Calculated properties

According to r2SCAN meta-GGA, IrLiRb₂Br₆ [No. 164] (-1.2% (11-20) biaxial strain) has a volume per atom of 30.0 A^3/atom. According to HSE06 hybrid DFT, AlGa₅N₆ [No. 65] ((001) plane strained biaxially by +2%, remaining dimensions unchanged) has a theoretical energy gap of 1.79 eV. According to PET-OMAD-S+D3(BJ) (machine-learned potential), ordered W₀.₂₅Mo₀.₇₅Se₂ [No. 187] (+0.75% [11-20] uniaxial strain) has an energy difference ΔE with respect to the unstrained lattice of 0.585 meV per atom and an axial stress under uniaxial loading (tensile positive) of 1.321 GPa. At the DFT (PBEsol) level, barium arsenide (Ba₃As₂) [No. 164] shows a minimum optical phonon frequency ω_min at the Γ point (imaginary modes negative) of 67.26 cm^-1. At the rVV10 level, ZrW2S6 [C2/m] shows a volume per atom of 20.4 A^3/atom. At the DFT (PBEsol) level, CdTl₂GeS₄ [No. 121] shows a formation enthalpy of -0.46 eV atom⁻¹. According to r2SCAN meta-GGA, MgNiY₂ [No. 123] (lattice fixed to that of Y₂NiZn) has a ρ0λ along c of 21.34 10⁻¹⁶ Ω m². At the r2SCAN meta-GGA level, thortveitite (scandium disilicate) (+1.2% (001) biaxial strain) shows a static dielectric constant of 10.1. At the r2SCAN meta-GGA level, cubic perovskite strontium ferrate(IV) [No. 221] (remark: without LO-TO splitting) shows a top zone-centre optical mode of 537 cm^-1. In the lab, it shows a highest zone-centre phonon of 559 cm⁻¹ (cubic perovskite, 300 K, far-infrared ellipsometry). According to rev-vdW-DF2, HfSeH2 [R3m] has a volume per atom of 11.8 A^3/atom. At the CHGNet 0.3.0 (machine-learned potential) level, GeS2 [P3121] (+1.5% biaxial strain in the (0001) plane) shows a minimum optical phonon frequency ω_min at the Γ point (imaginary modes negative) of 36.40 cm^-1. At the PET-OMAD-S (machine-learned potential) level, SnHgCuAgTe₄ [No. 82] (pressure: 2 GPa) (remark: without LO-TO splitting) shows a top zone-centre optical mode of 194 cm^-1. At the vdW-DF level, Zn₄Mg₂Se₅Te [No. 156] shows a hole effective mass mh* harmonically averaged over directions of 0.341 m₀. At the r2SCAN meta-GGA level, Al₂BaSe₄ [No. 66] shows an average high-frequency dielectric constant of 4.680 and a polarization-averaged long-wavelength refractive index of 2.163. At the DFT (PBEsol) level, ordered Rb₀.₅Li₀.₅IO₃ [No. 6] shows an effective mass of electrons of 0.59 m₀. At the rVV10 level, fluorine (F) [No. 87] (pressure: 2 GPa) shows a minimum optical phonon frequency ω_min at the Γ point (imaginary modes negative) of -88.63 cm^-1. At the r2SCAN meta-GGA level, CoRh₂Mo₃ [No. 187] (pressure: 8 GPa) shows a magnetic moment of 0.14 μB/atom. According to r2SCAN+rVV10, NiPt₂Mg [No. 65] has a density of states within about 0.2 eV of the Fermi energy of 0.617 states/eV per atom, an average Fermi velocity of 4.708 10⁵ m/s, a spin polarization near the Fermi level of -45.25 % and a maximum site-projected spin moment of 0.850 Bohr magnetons. According to DFT (PBEsol), Ti₄C₂PS [No. 187] has a single-crystal elastic constant C33 of 377.9 GPa, a single-crystal elastic constant C44 of 186.2 GPa, a ν_VRH of 0.214, an isotropic aggregate VP of 9.007 km s⁻¹, a speed of sound (shear waves, polycrystal) of 5.434 km s⁻¹ and a Debye temperature from elastic constants of 777.7 K. According to DFT-LDA, AuKRbSb [No. 11] has a formation enthalpy of -0.51 eV atom⁻¹. At the DFT (PBEsol) level, β-NbNO shows a static dielectric constant of 31.0. At the r2SCAN meta-GGA level, NaSr2AsO [P4/mmm] shows an effective mass of electrons of 0.24 m₀. According to rev-vdW-DF2, Al₃Ir₂Ca [No. 123] has a single-crystal elastic constant C33 of 163.6 GPa, a single-crystal elastic constant C44 of 83.78 GPa, a ν_VRH of 0.225, an isotropic aggregate VP of 5.135 km s⁻¹, a speed of sound (shear waves, polycrystal) of 3.061 km s⁻¹ and a Debye temperature from elastic constants of 395.8 K. According to rev-vdW-DF2, nitrogen (N) [No. 194] (remark: without LO-TO splitting) has a top zone-centre optical mode of 2341 cm^-1. As measured, N2 (Pa-3) has a highest zone-centre phonon of 2328 cm⁻¹ (Raman).